Compound	Space group	System	Functional	Remark	Calculated minimum direct band gap [eV]	expt.
perovskite KMgF₃	-	+3% [110] uniaxial strain	GW (G0W0 from PBE)	-	11.46	-
monoclinic YInB₂N₄	No. 8	-	r²SCAN	-	1.091	-
tetragonal LaTaO₄	No. 115	at 2.5 GPa	GW (G0W0 from PBE)	-	3.660	-
triclinic Si₂As₃PO₁₄	No. 1	-	GGA-PBEsol	-	2.692	-
tetragonal InAl₂PAs₂	No. 119	at 1 GPa	GW (G0W0 from PBEsol)	-	1.944	-
SnPbSSe	R3m	-	GW (G0W0 from PBE)	-	0.234	-
tetragonal KLaSn₂O₆	No. 123	-2% [001] uniaxial strain	PBE+D3(BJ)	-	2.221	-
Cd2SeTe	P-4m2	-	HSE03	-	1.052	-
cubic Cu₂O	No. 224	(001) plane strained biaxially by +4.5%	GGA-PBEsol	-	0.319	unstrained Cu2O (Pn-3m): band gap 2.0 eV (0 K)
lithium niobite (LiNbO₂)	-	(0001) plane strained biaxially by +2%	GW (G0W0 from PBEsol)	-	2.278	-
orthorhombic ZnGeN₂	No. 33	-	GGA-PBEsol	-	1.572	band gap 3.3 eV (orthorhombic)
tetragonal CdHgBr₄	No. 115	-	r²SCANh	-	2.754	-
chalcopyrite CuGaSe₂	No. 122	-	PBEsol+D3	-	0.146	band gap 1.7 eV (chalcopyrite, direct)
monoclinic Mg₂Zn₃O₅	No. 12	-	GGA-PBE	-	2.607	Zn0.6Mg0.4O (alloy, wurtzite, P63mc): optical gap 4.35 eV (film, 298 K, direct-gap plot, excitonic edge, barrier layer, optical transmittance)
orthorhombic Ba₃HfTi₂O₉	No. 35	-	PBE0	-	4.758	-
trigonal W₂Mo₂Se₅Te₃	No. 156	strained +2.4% in shear between [112̄0] and [11̄00]	HSE06@PBE	-	1.624	-
Cd2HgZnTe4	P3m1	-	PBE0@PBE	-	1.719	-
orthorhombic WMo₃Se₈	No. 25	-	GFN1-xTB (tight binding)	doubtful: it relaxed to a cell whose proportions differ from the given one's by over 8%	1.236	-
TiSiC2	P3m1	-	GW (G0W0 from PBE)	-	1.751	-
orthorhombic Zr₂N₂ClBr	No. 25	(001) plane strained biaxially by -0.8%	HSE06@PBE	-	3.208	-
hexagonal WMoS₂Se₂	No. 187	(0001) plane strained biaxially by +0.5%	PBE+D3(BJ)	-	0.616	WMoS2Se2 (alloy, P63/mmc): optical gap 1.74 eV (nanostructure, UV-Vis absorbance)
rhombohedral NaBiO₃	No. 161	R3c symmetry prior to optimization	WC	-	0.571	-
rhombohedral Mg₃Zn₂O₅	No. 166	+1.5% [0001] uniaxial strain	GGA-PBE	-	2.897	-
hexagonal Mo₂SSe₃	No. 187	-	HSE06@PBE	-	1.391	-
tetragonal Sr₂H₂ClBr	No. 99	at 12 GPa	GW (G0W0 from LDA)	-	4.956	-
trigonal Al₄TeSe₂S	No. 156	cell parameters taken from Ga₄TeSe₂S	GW (G0W0 from PBEsol)	-	2.208	-
orthorhombic Y₂TaNbO₈	No. 21	-	PBE0@PBE	-	4.696	-
YTaO4	P2/c	-	HSE	-	6.158	YTaO4 (C2/c): band gap 5.0 eV (transmittance)
KLaTiO4	P4/nmm	at 5 GPa	B3LYP	-	4.584	KLaTiO4 (P4/nmm) at ambient pressure: band gap 4.09 eV (powder)
W2MoO9	P-3m1	-	HSE06@PBE	-	2.161	-
tetragonal Cd₂HgS₃	No. 119	-	HSE	-	1.238	-
Li4AlGa3O8	P1	+2.4% biaxial strain in the (001) plane	HSE06@PBE	-	5.327	-